First-principles data

BaCa4Te5 [R-3m]; r2SCAN+rVV10; magnetic moment: 0.0 μB/atom
V3GdO6 [No. 19], interstitial He atom (He(i)); DFT-r2SCAN; E_bind (single He interstitial): -0.38 eV; partial atomic volume of a single added He atom: 1.2 Å^3; Δμ_tot of the cell upon incorporation of a single He atom: 0.00 μB
monoclinic lanthanum(III) phosphate; DFT-HSE06; static k value: 12 [observed: static permittivity = 10.4 (polycrystal, microwave resonance)]
CuY2ErO6 [No. 2]; DFT-r2SCAN; volume per atom: 13 Å³/atom
Zr2MoAl3 [R-3m]; DFT-r2SCAN; shear modulus of elasticity: 86 GPa; E-modulus: 213 GPa
Fe5Pd [Cmmm]; DFT-r2SCAN; volume per atom: 13 Å³/atom
Mg3CdO4 [Cmmm], (021) surface; the study of adsorption in HSE06 (starting from r2SCAN's structures); hydrogen adsorption energy calculated with the HSE06 hybrid functional: 0.68 eV
Ra2P [No. 122]; r2SCAN+D4; shear modulus of elasticity: 6 GPa; E-modulus: 17 GPa
Hf4Ge2N3(10-10) slab [No. 164]; DFT-r2SCAN; E_surf: 1.5 J/m2
PtSi2(111) slab [No. 64]; DFT-r2SCAN; E_vac − EF: 5.0 eV
Sr4HfIr2TaO12 [P-1], (001) surface; DFT-r2SCAN; E_surf: 1.4 J/m2
Er2Rb3SbS6 [No. 12]; DFT-r2SCAN (remark: 4f levels left out); theoretical electronic band gap: 2.6 eV
NiCaAs2 [No. 63]; DFT-r2SCAN; formation energy per atom: -0.8 eV per atom
tantalum(III) nitride [No. 109]; DFT-r2SCAN; shear modulus of elasticity: 270 GPa; E-modulus: 648 GPa [observed: TaN (ε, P-62m): Young's modulus = 575.65 GPa (293 K)]
Ba2Cu2ZnO2Te2 [Cmce]; HSEsol; theoretical lowest direct bandgap: 1.99 eV; theoretical band-gap energy (incl. SOC): 1.70 eV; crystal density: 6.86 g/cc; energy relative to competing phases: 16 meV atom⁻¹
LaCd12Zn3NTe15 [R3m], (10-11) surface; DFT-r2SCAN; E_surf: 0.3 J/m2
Ta15SnGeC14 [P21/m]; DFT-r2SCAN; volume per atom: 12 Å³/atom
TiCu3O4 [No. 10]; r2SCAN+U+rVV10; volume per atom: 11 Å³/atom
Nb6As2S7 [No. 189]; B3LYP; volume per atom: 19 Å³/atom
Y2CTe [P63/mmc]; r2SCAN+rVV10; theoretical electronic band gap: 0.0 eV
Co4YB [No. 191]; DFT-r2SCAN; theoretical electronic band gap: 0.0 eV
ZrMg4S5(10-13) slab [No. 194]; DFT-r2SCAN (remark: may be polar); E_surf: 1.1 J/m2
SrNdGaO4 [P4/nmm]; DFT-r2SCAN; volume per atom: 14 Å³/atom
Mg5Tc2N8 [Pm]; DFT-r2SCAN; theoretical electronic band gap: 2.1 eV